Computed values

formula	space group	case	expt.	functional	remark	result
Sn7GeS2Se4Te2	I4mm, no. 107	-	-	GGA-PBEsol	doubtful: the cell and its end members may not have kept one structure	energy relative to the composition-weighted average of Sn4SSe2Te and Ge4SSe2Te in their P4mm forms 11.90 meV/atom
ThSe2Cl2	C2/m, no. 12	atomically thin sheet, 1 layer	-	vdW-DF-cx	-	CBM depth below vacuum 4.1 eV
Y3Zn2Ag	P-3m1	-	-	PET-OMAD-S (machine-learned potential)	-	G_VRH 27.52 GPa; Hill Young's modulus EH 72.13 GPa; max. Γ phonon freq. (computed cell) 147.0 cm-1; energy relative to the composition-weighted average of YAg and YZn in their Pm-3m forms 5.563 meV/atom; ν (Hill average) 0.311; longitudinal wave speed cL in a polycrystal 3.993 km s⁻¹
Sc6SiSe3S2	C2/m, no. 12	(010) face, 16.8 Å film	-	GGA-PBEsol	-	surface energy 1.1 J/m2
MnFe5PtPd	Amm2, no. 38	Pd-site Au (Au_Pd), 1 in 4	-	OFR2	-	DOS within ~0.4 eV of EF 0.754 states/eV per atom; spin polarisation near the Fermi level -52.17 %; total spin moment per cell 73.42 μB; maximum spin magnetic moment on a single atom 3.638 μB
RuAl2	I4/mmm	(001) surface, 4.2 Å film	bulk RuAl2 (Fddd): band gap = 0.3 eV (polycrystal, 95% dense, Arrhenius fit of resistivity above 500 K)	mTASK	-	computed electronic band gap 0.0 eV
Al2MnWO8	Cmmm	-	-	r2SCAN meta-GGA	-	V/N 10 Å³ per atom
Ti3MoNi2	P4/mmm, no. 123	-	-	r2SCAN meta-GGA	-	cell length a 3.109 Å; c-axis length 8.799 Å
G-phase MnAl12	-	Al-site Tl (Tl_Al), 4.17% Tl	-	MS-PBEl	-	DOS within ~0.4 eV of EF 0.302 states/eV per atom
W2Mo3Se10	-	Se-site Te (Te_Se) (site 2 of 5) in a sheet, 1 in 20	-	TASK	doubtful	CBM depth below vacuum 3.5 eV
phenacite-type Li2WO4	-	-	volume = 13.61 Å³/atom (diffraction)	GGA-PBEsol	-	V/N 14 Å³ per atom
VGeSb	P4/nmm	(100) surface, 5.4 Å film	-	DFT-LDA	doubtful: the run may have ended in a false, metastable or unconverged electronic or spin state	work function Φ 4.7 eV